## rubidium perchlorate (space group I4_1/amd)
HSE06 results
atomic volume: 17.2 A^3/atom
experimental value: RbClO4 (Pnma): volume = 16.82 Å³/atom (diffraction)

## NaLiMgSi (space group F-43m)
HSE06 results
theoretical lowest direct bandgap: 1.83 eV

## barium silver silicide BaAg2Si2 (space group I4/mmm), spin polarisation off
r²SCAN results
E_form: -0.27 eV per atom

## silver lanthanum oxide AgLaO2 (space group R-3m)
PBEsol results
theoretical lowest direct bandgap: 2.97 eV